Computed values

With PBE, we obtain for Hf<sub>2</sub>Ta<sub>3</sub>C<sub>5</sub> (space group No. 12) (-3% uniaxial strain along [010], other dimensions held) (remark: doubtful) an energy relative to the unstrained cell of 24.89 meV/atom. Calculations on Mg<sub>2</sub>Co<sub>3</sub>Ni<sub>3</sub>C<sub>2</sub> (space group No. 99) with MACE-MPA-0 (machine-learned potential) yield a volume of 10.9 Å³/atom. With PBEsol, we obtain for 14H-SiC (-3.6% biaxial strain in the (0001) plane) a volume of 9.7 Å³/atom. Measurements on unstrained SiC (P3m1) find a volume of 10.35 Å³/atom (diffraction). Calculations on ordered AlAs<sub>0.5</sub>Sb<sub>0.5</sub> (space group No. 31) (-4.5% uniaxial strain along [010]) with PBEsol yield an energy relative to the unstrained cell of 16.18 meV/atom and a uniaxial stress, positive in tension of -4.500 GPa. Calculations on LuZnAlC<sub>2</sub> (space group No. 115) with PET-OMAD-S (machine-learned potential) yield a shear modulus (Hill average) of 71.77 GPa, a Young's modulus (Hill average) of 182.7 GPa, an elastic constant C11 of 274.0 GPa, an elastic constant C12 of 75.98 GPa, an elastic constant C13 of 42.89 GPa and an elastic constant C33 of 336.5 GPa. Calculations on PdCo<sub>5</sub> (space group No. 187) with SevenNet-l3i5 (machine-learned potential) (remark: without LO-TO splitting) yield a highest zone-center phonon of 309 cm-1. With PBEsol, we obtain for ordered Si<sub>0.5</sub>Ge<sub>0.5</sub> (space group No. 194) a density of states within about 0.2 eV of the Fermi level of 0.363 states/eV per atom, a mean Fermi velocity of 11.16 10⁵ m/s, a shear modulus (Hill average) of 28.10 GPa, a Young's modulus (Hill average) of 75.58 GPa, an energy relative to the P3m1 structure of 260.9 meV/atom and a Poisson's ratio (Hill average) of 0.345. With PBE, we obtain for Ga<sub>2</sub>AlSbAs<sub>2</sub> (space group No. 156) a lowest optical phonon at the zone centre (negative if imaginary) of 48.56 cm⁻¹. With PET-OMat-S (machine-learned potential), we obtain for ordered Ta<sub>0.5</sub>Nb<sub>0.5</sub>C (space group No. 166) a volume of 11.3 Å³/atom. Calculations on Ga<sub>6</sub>InAlN<sub>8</sub> (space group No. 111) (+1% biaxial strain in the (001) plane) with PBEsol yield a strain normal to the (001) plane of -1.141 %. With PBEsol, we obtain for Lu<sub>2</sub>Zr<sub>2</sub>O<sub>7</sub> pyrochlore (remark: without LO-TO splitting) a highest zone-center phonon of 780 cm-1. With PBE, we obtain for Zr9Fe7Ga14 (space group Fm-3m) a volume of 16.9 Å³/atom. With LDA, we obtain for ordered InP<sub>0.75</sub>Sb<sub>0.25</sub> (space group No. 38) a volume of 27.0 Å³/atom. Calculations on Mo with SevenNet-l3i5 (machine-learned potential) yield a volume of 15.9 Å³/atom. Measurements on it find a volume of 15.58 Å³/atom (diffraction). Calculations on Cd<sub>3</sub>MgCu<sub>2</sub>O<sub>6</sub> (space group No. 157) with r²SCAN yield a volume of 13.8 Å³/atom. Calculations on rock-salt NaF (space group No. 225) with r²SCAN (remark: doubtful; without LO-TO splitting) yield a highest zone-center phonon of 268 cm-1. As measured, it has a highest zone-centre phonon of 250.5 cm⁻¹.